First-principles data

Within r2SCAN+D3(BJ), a freestanding sheet of Ag₂Br₆Rh (space group P-31m) (1-layer-thick film) is found to have a formation energy from the elements of -0.55 eV/atom.

In the lab, Zn0.75Mg0.25S (alloy, P63mc) shows a band gap of 3.95 eV (film, 300 K, optical transmission). MgZn3S4 (space group Pmm2) was studied in WC, where its calculated widest gap in the density of states around E_F equals 2.458 eV and its calculated HOMO-LUMO energy gap ΔE_HL equals 2.458 eV.

A Cd atom occupying an Y lattice site (Cd_Y) (site 1 of 2) in cubic O₃Y₂ (1 out of 16) was studied in r2SCAN+D3(BJ), where its substitution energy E_sub equals 8.62 eV.

Within HSEsol, a slab model of the (0001) surface of HfSi₂ (about 11 Å thick, with vanadium in place of the outermost hafnium) (remark: doubtful) is found to have a work function of 3.96 eV.

C₈GeMg₈N₁₅ (space group P1) (intermediate defect pair) was studied in HISS, where its calculated widest gap in the density of states around E_F equals 2.251 eV and its calculated HOMO-LUMO energy gap ΔE_HL equals 2.251 eV.

In the lab, bulk GeO2 (rutile, P42/mnm) shows a band gap of 4.68 eV (10 K, optical absorption). Within hybrid DFT (HSE06), the (0 0 1) surface of α-cristobalite GeO₂ (space group P4₁2₁2) (d_slab = 10.8 Å) is found to have a calculated smallest direct gap of 3.945 eV.

Within TM, Zr3Se4 (space group P-1) is found to have a mean density of states in a window of roughly ±0.4 eV centred on E_F of 0.583 states/eV per atom.

Within HISS, the (0 1 0) surface of LaPdSiZn₂ (space group Imm2) (d_slab = 8.6 Å) is found to have a work function of 3.42 eV.

A Re atom occupying an Al lattice site (Re_Al) in AlCTa₂ MAX phase (space group P6₃/mmc) (1 out of 8) was studied in MN15-L, where its mean density of states in a window of roughly ±0.4 eV centred on E_F equals 0.364 states/eV per atom.

Within DFT (r2SCAN), BCu₂Se₃ (space group Cmc2₁) is found to have a volume of 18.1 Å3/atom.

Within TASK, Ca4FeO5 (space group I4/m) is found to have a magnetization M of 0.40 μB per atom.

The (1 0 0) surface of Mo₂O₆W (space group P4₂/mnm) (d_slab = 9.8 Å) was studied in PET-MAD-S 1.6 (machine-learned potential), where its surface energy σ equals 1.31 J m-2.

The (10-10) surface of Sr2Mg6Sn3 (space group P-62m) (7.5 Å film) was studied in vdW-DF2 (remark: doubtful), where its mean density of states in a window of roughly ±0.2 eV centred on E_F equals 0.365 states/eV per atom.

Within r2SCAN+D3(BJ), a Li atom occupying a Hg lattice site (Li_Hg) in HgMg₂Te₄Zn (space group P-4m2) (1 out of 4) (remark: doubtful) is found to have a net spin magnetization integrated over the cell of 0.249 μB and a maximum local spin moment of 0.035 μB.

The (0 1 0) surface of Al₂CuISe₃ (space group Cm) (d_slab = 5.8 Å) was studied in DFT (r2SCAN), where its mean nearest-neighbour distance equals 2.335 Å, its separation of the film's two opposite outermost atomic planes equals 5.397 Å and its smallest interatomic separation equals 2.251 Å.

A (101) film of WGe2 (about 12 Å thick, with As for the outermost Ge) was studied in DFT-PBEsol, where its calculated band-gap energy equals 0.00 eV.

Within PET-OMat-S (machine-learned potential), Ag₂BaGa₂Mg₂ (space group R-3m) is found to have a formation energy from the elements of -0.29 eV/atom.

Cu₃O₄Zn (space group Pm-3m) was studied in vdW-DF-C09, where its bulk modulus B equals 202 GPa.

Within hybrid DFT (HSE06), the (1 0 0) surface of ordered ZnSe₀.₂Te₀.₈ (space group I-4m2) (d_slab = 6.4 Å) is found to have a surface energy σ of 0.31 J m-2.

Within MACE-MPA-0 (machine-learned potential), C₈Ta₅Ti₃ (space group R3m) is found to have a formation energy from the elements of -0.76 eV/atom.

Within DFT (LDA), a neutral C vacancy (V_C) (site 1 of 2) in C₄NZr₅ (space group C2/m) (30-site supercell) is found to have a mean density of states in a window of roughly ±0.4 eV centred on E_F of 0.239 states/eV per atom.

Al₂AsIn₂Sb₃ (space group Cm) was studied in hybrid DFT (HSE06), where its calculated HOMO-LUMO energy gap ΔE_HL equals 0.142 eV.

Within DFT (r2SCAN), a Pb atom occupying an In lattice site (Pb_In) in AlAs₅Ga₂In₂ (space group I-4m2) (1 out of 6) is found to have a lattice parameter a of 4.139 Å, a c-axis lattice parameter of 29.61 Å, a ⟨d⟩ from the doped site to its 4 NNs of 2.763 Å and a ΔV_atom/V_atom of 1.641 %.

Within rev-vdW-DF2, TaTi2SnS8 (space group P2/m) is found to have a reflectivity R(λ = 589 nm) of 37.17 %, a n at 589 nm of 2.510, an extinction coefficient κ (λ = 589 nm) of 1.913, a n at 193 nm of 1.802 and an extinction coefficient κ (λ = 193 nm) of 2.030.